Simulation summary

cubic FeWO4 (iron tungstate) (F-43m, #216); DFT-PBE; enthalpy of formation -1.78 eV per atom [expt.: FeWO4 (P2/c): formation enthalpy = -1155 kJ/mol, or -1.995 eV/atom (powder, 298.15 K)]
trigonal Nb2Sc2Li3C3 (P-3m1, #164); DFT-r2SCAN; bulk modulus K 53 GPa
chalcopyrite CuBSe2 (I-42d, #122); the RPA on the volume (on PBEsol's orbitals); RPA equilibrium volume 16.86 Å3/atom
tetragonal LuTaO4 (lutetium tantalate) (P4/nbm, #125); DFT-r2SCAN; D_calc 9.97 g/cc; atomisation energy per atom 7.45 eV per atom [expt.: LuTaO4 (phase not stated): density = 9.75 g/cm³]